Cr3Si11O16Se9 [P-3m1] by r2SCAN+rVV10 -> cell volume per atom 17.6 Å³ per atom
CsCoCl4 [I41/a] by r2SCAN+U -> cell volume per atom 34.2 Å³ per atom
Ba2TmO3F [I4mm] by DFT-r2SCAN -> cell volume per atom 18.0 Å³ per atom
Li8Sb2Te [Immm] by DFT-r2SCAN -> cell volume per atom 19.2 Å³ per atom
Mo2O5 [C2/c] by DFT-HSE06 -> cell volume per atom 14.9 Å³ per atom
CsNi3Se4 [P6/mmm] by DFT-r2SCAN -> cell volume per atom 26.2 Å³ per atom
NaZnP [P63/mmc] by DFT-HSE06 -> cell volume per atom 20.3 Å³ per atom
BiZn2O2(PO4) [Pnma] by DFT-r2SCAN -> cell volume per atom 12.3 Å³ per atom
LiRaSeF [P4/nmm] by r2SCAN+rVV10 -> cell volume per atom 22.6 Å³ per atom
beta-Bi2Ti4O11 by DFT-r2SCAN -> cell volume per atom 12.2 Å³ per atom; vs measured: volume = 12.24 Å³/atom (diffraction)
YbBi2Te4 [R-3m] by r2SCAN+rVV10 -> cell volume per atom 34.1 Å³ per atom
NaMn2O3(OH) [Pc] by r2SCAN+U+rVV10 -> cell volume per atom 10.0 Å³ per atom
Sc2Ni6Be11 [R-3m], non-spin-polarized by DFT-r2SCAN -> cell volume per atom 10.0 Å³ per atom
Y3Rh2 [R-3] by DFT-r2SCAN -> cell volume per atom 23.4 Å³ per atom
cubic TiS2 [Fd-3m] by DFT-HSE06 -> cell volume per atom 19.6 Å³ per atom; vs measured: TiS2 (C2/m): volume = 39.12 Å³/atom (diffraction)
LaGaSb2 [C2221] by DFT-r2SCAN -> cell volume per atom 28.0 Å³ per atom